- CrFeNi2 in Pmmm, -0.8% biaxial strain in the (001) plane: SevenNet-l3i5 (machine-learned potential) atomic volume 11.0 A^3/atom
- Rb2AgFe3F12 in C2/m: PBE+U atomic volume 16.7 A^3/atom
- BaPbTi2O6 in Amm2, +0.8% uniaxial strain along [001]: MACE-MPA-0 (machine-learned potential) atomic volume 13.4 A^3/atom
- Ti2Mo2Co5Ni in P4/mmm: DFT-PBE atomic volume 12.8 A^3/atom
- Heusler Rh2CuSn, +1.2% (001) biaxial strain: DFT (LDA) atomic volume 14.2 A^3/atom [experiment: unstrained Rh2CuSn (Fm-3m): volume = 14.51 Å³/atom (diffraction)]
- double perovskite Ba2CoMoO6, under an applied pressure of 10 GPa: DFT-r2SCAN atomic volume 12.3 A^3/atom [experiment: Ba2CoMoO6 (Fm-3m) at ambient pressure: volume = 13.22 Å³/atom (diffraction)]
- Ti3VO8 in C222: PET-OMat-S (machine-learned potential) atomic volume 11.7 A^3/atom
- YSc2In2N5 in Cmcm: DFT-PBE atomic volume 12.9 A^3/atom
- TiZnGa2 in P4/mmm, +1% uniaxial strain along [001]: DFT-PBE atomic volume 15.4 A^3/atom
- Ga2AlN3 in P3m1: r2SCAN+D4 atomic volume 11.0 A^3/atom
- BaSrHf2O6 in Fm-3m: DFT (LDA) atomic volume 13.7 A^3/atom
- NaCuO in I4/mmm: DFT-PBEsol atomic volume 15.0 A^3/atom [experiment: volume = 15.27 Å³/atom (diffraction)]